Simulation summary

1. InGaSb2 in P3m1, trigonal, under 6 GPa pressure: PET-MAD-S 1.6 (machine-learned potential) atomic volume 28.7 A^3/atom
2. CuC6 in P6/mmm: GFN1-xTB (tight binding) atomic volume 9.4 A^3/atom
3. NaAg4Sb2 in R-3m, rhombohedral: DFT-PBE atomic volume 23.3 A^3/atom
4. HgZnSSe in P3m1, trigonal: DFT-PBEsol atomic volume 23.8 A^3/atom
5. ScIn2Al2N5 in C2/m, monoclinic: PET-OMat-S (machine-learned potential) atomic volume 11.0 A^3/atom
6. GeSi3 in P3m1, +0.8% uniaxial strain along [0001]: GFN1-xTB (tight binding) atomic volume 22.7 A^3/atom
7. rutile SnO2 in P42/mnm, at 4 GPa: DFT-PBE atomic volume 12.6 A^3/atom; vs experimental value: SnO2 (P42/mnm) at ambient pressure: volume 11.91 Å³/atom (diffraction)
8. Ruddlesden-Popper Sr2ZrO4 in I4/mmm, tetragonal, under 8 GPa pressure: DFT-PBEsol atomic volume 14.4 A^3/atom
9. Nb2Ti2CN3 in Cmmm, orthorhombic, [001] axis strained uniaxially by -0.75%: DFT-PBE atomic volume 10.4 A^3/atom
10. Pb2TiSnO6 in Pmm2, orthorhombic: DFT-PBE atomic volume 13.5 A^3/atom
11. PbHgSeTe in R3m, rhombohedral, under 2 GPa pressure: PET-OMAD-S (machine-learned potential) atomic volume 26.7 A^3/atom
12. RbKLa2Te4 in C2/m, monoclinic: PET-OMat-S+D3(BJ) (machine-learned potential) atomic volume 38.7 A^3/atom
13. sodium iodide in Fm-3m, cubic, under 4 GPa pressure: DFT-PBE atomic volume 29.3 A^3/atom; vs experimental value: NaI (Fm-3m) at ambient pressure: volume 33.90 Å³/atom (diffraction)
14. PdNi2 in I4/mmm, no spin: DFT-PBE atomic volume 12.4 A^3/atom
15. AgZn in P4/mmm, started as P4/mmm: MACE-MPA-0 (machine-learned potential) (remark: doubtful) atomic volume 16.1 A^3/atom; vs experimental value: AgZn (Pm-3m): volume 15.72 Å³/atom (diffraction)
16. HfSnS2Se2 in P3m1, trigonal: MACE-MPA-0+D3(BJ) (machine-learned potential) atomic volume 23.4 A^3/atom
17. lanthanum copper oxyselenide in P4/nmm, tetragonal, [100] axis strained uniaxially by -2%: DFT-PBEsol atomic volume 17.3 A^3/atom; vs experimental value: unstrained LaCuOSe (P4/nmm): volume 18.19 Å³/atom (diffraction)
18. HfZrSi2O8 in I-4m2, tetragonal: SevenNet-l3i5 (machine-learned potential) atomic volume 11.2 A^3/atom
19. Ga2Cu in P4/mmm, tetragonal: RPBE atomic volume 17.8 A^3/atom; vs experimental value: volume 15.59 Å³/atom (diffraction)
20. HfNbCSi in R3m, rhombohedral: DFT-PBE atomic volume 14.9 A^3/atom
21. Sn2CGe in Pmn21, at 1 GPa: DFT-PBEsol atomic volume 21.1 A^3/atom
22. Sn3SeTe2 in P-3m1, trigonal: PET-OMAD-S (machine-learned potential) atomic volume 29.3 A^3/atom
23. Ge5SSe2Te2 in Cm: PET-OMat-S (machine-learned potential) atomic volume 25.3 A^3/atom
24. PbHfCO in P3m1, at 6 GPa: rev-vdW-DF2 atomic volume 17.4 A^3/atom
25. W2CrS6O3 in Cmmm: PET-OMat-S (machine-learned potential) (remark: doubtful: it relaxed to a cell whose proportions differ from the given one's by over 8%) atomic volume 25.1 A^3/atom
26. cadmium antimonide in Pbca, orthorhombic, ε_biax = -0.75% in the (001) plane: MACE-MPA-0+D3(BJ) (machine-learned potential) atomic volume 28.6 A^3/atom; vs experimental value: unstrained CdSb (Pbca): volume 28.46 Å³/atom (diffraction)
27. TiS2 in P-3m1, +0.5% biaxial strain in the (0001) plane: PBE+D3(BJ) atomic volume 18.1 A^3/atom; vs experimental value: unstrained TiS2 (P-3m1): volume 18.96 Å³/atom (diffraction)
28. Si2GeN4 in P1, triclinic, [010] axis strained uniaxially by +0.5%: DFT-PBEsol atomic volume 11.2 A^3/atom
29. NbCu in R-3m, rhombohedral: DFT-PBEsol atomic volume 14.9 A^3/atom
30. ZrNbCu2 in Pmma, orthorhombic: PET-OMat-S (machine-learned potential) atomic volume 16.4 A^3/atom
31. TaNb5P6 in Imm2, -2.4% biaxial strain in the (010) plane: DFT-PBE atomic volume 15.5 A^3/atom
32. TiVZn6 in P4/mmm: DFT-PBE atomic volume 14.5 A^3/atom